N5Sc3Y2 (space group C2/m), (001)-plane biaxial strain: +1.5% by MACE-MPA-0+D3(BJ) (machine-learned potential) => V/N 12.9 A^3/atom
Li8SeS3 (space group Pm-3m) by PET-OMat-S (machine-learned potential) => V/N 16.0 A^3/atom
GaN3Sc2 (space group I4/mmm) by PET-OMat-S (machine-learned potential) => V/N 11.1 A^3/atom
Mn5Si3-type Si3Zr5 by DFT-PBEsol => V/N 18.8 A^3/atom; vs experimental value: volume = 18.71 Å³/atom (diffraction)
Pb2S3Se3Sn4 (space group Pm) by DFT (LDA) => V/N 24.8 A^3/atom
Pt3PdSi4 (space group Pm), +1% biaxial strain in the (010) plane by DFT-PBEsol => V/N 14.9 A^3/atom
HfO8TiV2 (space group P2), at p = 4.5 GPa by MACE-MPA-0 (machine-learned potential) => V/N 12.0 A^3/atom
Al2O3 (space group R3m) by PET-OMat-S+D3(BJ) (machine-learned potential) => V/N 9.1 A^3/atom; vs experimental value: Al2O3 (R-3c): volume = 8.48 Å³/atom (diffraction)
Cl3KPb (space group Pm-3m) by DFT-r2SCAN => V/N 36.0 A^3/atom
Al2CoPt (space group P4/mmm) by DFT-PBE => V/N 13.2 A^3/atom
hexagonal BN, uniaxially strained by +1.6% along [1-100] by rev-vdW-DF2 => V/N 9.1 A^3/atom; vs experimental value: unstrained BN (P63/mmc): volume = 9.04 Å³/atom (diffraction)
Mo3Se4Te4Ti (space group P3m1), (0001)-plane biaxial strain: +2% by PBE+D3(BJ) => V/N 22.7 A^3/atom
La4O3Se3 (space group P2/m) by DFT-PBEsol => V/N 22.5 A^3/atom
BMn2 (space group I4/mcm) by DFT-PBEsol => V/N 8.5 A^3/atom; vs experimental value: volume = 9.29 Å³/atom (diffraction)
CaSr (space group P4/mmm) by DFT-PBEsol (remark: doubtful) => V/N 46.1 A^3/atom
MnP-type NiSi, (001)-plane biaxial strain: -0.8% by PET-OMat-S (machine-learned potential) (remark: doubtful: it relaxed to a cell whose proportions differ from the given one's by over 8%) => V/N 12.0 A^3/atom; vs experimental value: unstrained NiSi (Pnma): volume = 12.09 Å³/atom (diffraction)
C4Ta3Zr (space group Cmmm) by PET-MAD-S 1.6 (machine-learned potential) => V/N 11.6 A^3/atom
CHf2In MAX phase (space group P6_3/mmc) by DFT-r2SCAN => V/N 17.6 A^3/atom
Hf4CN3 (space group R-3m) by PET-MAD-S 1.6 (machine-learned potential) => V/N 11.9 A^3/atom
AgLi (space group R-3m) by PET-OMat-S (machine-learned potential) => V/N 16.6 A^3/atom; vs experimental value: AgLi (Pm-3m): volume = 15.90 Å³/atom (diffraction)
Mo6PtAl (space group Pm-3), -1.5% uniaxial strain along [110] by EAM (force field) => V/N 16.1 A^3/atom
rock-salt ZrN (space group Fm-3m) by PET-OMAD-S (machine-learned potential) => V/N 11.8 A^3/atom; vs experimental value: volume = 11.99 Å³/atom (diffraction)
MoO12Re3 (space group Im-3m) by PET-OMAD-S (machine-learned potential) => V/N 13.3 A^3/atom
PtS4Zr (space group P2/m), (100)-plane biaxial strain: +0.75% by rev-vdW-DF2 => V/N 20.5 A^3/atom
sylvanite AgAuTe4 by DFT-r2SCAN => V/N 29.4 A^3/atom; vs experimental value: volume = 27.76 Å³/atom (diffraction)
O2Ti (space group P1) by PW91 => V/N 24.8 A^3/atom; vs experimental value: O2Ti (P42/mnm): volume = 10.41 Å³/atom (diffraction)
NbWMoS6 (space group Cm), +3% biaxial strain in the (010) plane by r2SCAN+D3(BJ) => V/N 19.2 A^3/atom
W2Mo (space group Fmmm), +1.5% uniaxial strain along [100] by EAM (force field) => V/N 15.9 A^3/atom
I6PbSn (space group R3), uniaxially strained by -1.6% along [11-20] by rev-vdW-DF2 => V/N 41.1 A^3/atom
SSeZr (space group P6_3mc) by rev-vdW-DF2 => V/N 23.9 A^3/atom
TiMg (space group R-3m) by DFT-PBEsol => V/N 18.6 A^3/atom
Ba2LaNbO6 (space group C2/m), +2% biaxial strain in the (100) plane by DFT-PBE => V/N 17.0 A^3/atom; vs experimental value: unstrained Ba2LaNbO6 (C2/m): volume = 16.10 Å³/atom (diffraction)